First-principles data

Within SevenNet-l3i5 (machine-learned potential), Al3InZn2O8 (space group Cm, No. 8) is found to have a volume of 10.8 Å3/atom.
Within r²SCAN, L21 AlCo2V is found to have a net spin moment of 0.50 μ_B/atom. Experiment gives it a saturation moment per atom of 0.4875 μB.
Within PBEsol+U, B2 ErMg is found to have a DOS within ~0.2 eV of EF of 1.301 states/eV per atom, an average Fermi velocity of 2.770 10⁵ m/s, a spin polarisation of the electronic states near the Fermi level of -14.58 % and a maximum local spin moment of 3.006 Bohr magnetons.
Li4Nb3Ti (space group Im-3m, No. 229) (-2% biaxial strain in the (111) plane) was studied in MACE-MPA-0 (machine-learned potential), where its E_strained − E_unstrained equals 5.760 meV per atom and its mean in-plane normal stress in the tension-positive convention equals -3.170 GPa.
W3Ta2CN4 (space group P3m1, No. 156) was studied in r²SCAN+rVV10, where its volume equals 10.4 Å3/atom.
Within GGA-PBE, PbSi5C3Ge3 (space group P3m1, No. 156) (+2.25% uniaxial strain along [1-100]) is found to have a DOS within ~0.4 eV of EF of 0.099 states/eV per atom.
Within GGA-PBE, Ba2ZrTiO6 (space group P4mm) (-1% biaxial strain in the (001) plane) is found to have a perpendicular strain ε⊥ along the (001) normal of 0.912 %.
Within GGA-PBEsol, Ba2ZnMoO6 (space group Fm-3m) (-0.75% biaxial strain in the (001) plane) is found to have an E_strained − E_unstrained of 0.946 meV per atom and a mean in-plane normal stress in the tension-positive convention of -1.425 GPa.
Within PBE+U, MnFeNaO4 (space group Imma, No. 74) is found to have a volume of 11.6 Å3/atom.
Within GGA-PBEsol, CdAl (space group Fd-3m) is found to have an average Fermi velocity of 12.64 10⁵ m/s.
cubic TiPbO3 (started as Pm-3m) was studied in SCAN, where its E_form equals -2.59 eV per atom. When TiPbO3 (macedonite, P4mm) is measured, the formation enthalpy is -1198.7 kJ/mol (298.15 K).
In4Te2SeS (space group P3m1) (+0.75% biaxial strain in the (0001) plane) was studied in PBE+D3(BJ), where its perpendicular strain ε⊥ along the (0001) normal equals -0.591 %.
Within optB86b-vdW, Bi5SbSe6 (space group P3m1, No. 156) (remark: doubtful: it includes the strain energy of another functional's geometry) is found to have an E_form of -0.30 eV per atom.
TaHf (space group Cmmm, No. 65) (on the lattice of TiTa) was studied in GGA-PBEsol, where its mean nearest-neighbour distance equals 2.807 Å and its ⟨d⟩ from the Hf site to its 8 NNs equals 2.808 Å.
Within PBE+D3, Zn5CdO6 (space group P3m1, No. 156) (-0.5% biaxial strain in the (0001) plane) is found to have a theoretical minimum direct energy gap of 0.295 eV.
Mo2Ti4BN (space group P-3m1, No. 164) (on the lattice of Zr4Mo2BN) was studied in GGA-PBE, where its DOS within ~0.2 eV of EF equals 1.298 states/eV per atom.
Within DFT-LDA, AlScO3 (space group Pm-3m, No. 221) is found to have an orientationally averaged effective hole mass (harmonic average) of 0.623 m0.
GaBN2 (space group R3m, No. 160) was studied in GW (G0W0 from PBE), where its theoretical electronic band gap equals 4.09 eV.
Within PET-MAD-S 1.6 (machine-learned potential), GaAl3B2N6 (space group P3m1) is found to have a K0 of 234 GPa.
Within GGA-PBE, AlScY6N8 (space group C2/m, No. 12) (+1% biaxial strain in the (001) plane, other dimensions held) is found to have a theoretical electronic band gap of 0.21 eV.
perovskite-type Sc3BIn was studied in GGA-PBEsol, where its crystallographic density Dx equals 4.353 g/cm3, its mean nearest-neighbour distance equals 2.508 Å, its cell parameter a equals 4.632 Å and its ⟨d⟩ from the In site to its 12 NNs equals 3.275 Å. Measurements on Sc3BIn (Pm-3m) find a = 4.56 Å (diffraction).
Bi3SbTe6 (space group R3m) (-1.6% biaxial strain in the (0001) plane) was studied in GFN1-xTB (tight binding), where its volume equals 29.8 Å3/atom.
An atomically thin sheet of GaS (+1.2% biaxial strain in its plane) was studied in GGA-PBE, where its mean nearest-neighbour distance equals 2.387 Å, its thickness excluding van der Waals radii equals 4.609 Å, its minimum first-shell distance around Ga equals 2.387 Å and its longest Ga–neighbour distance in the first coordination sphere equals 2.473 Å.
Within r²SCAN, Mn2CoFe (space group P4/mmm) (remark: doubtful) is found to have a net spin moment of 1.76 μ_B/atom.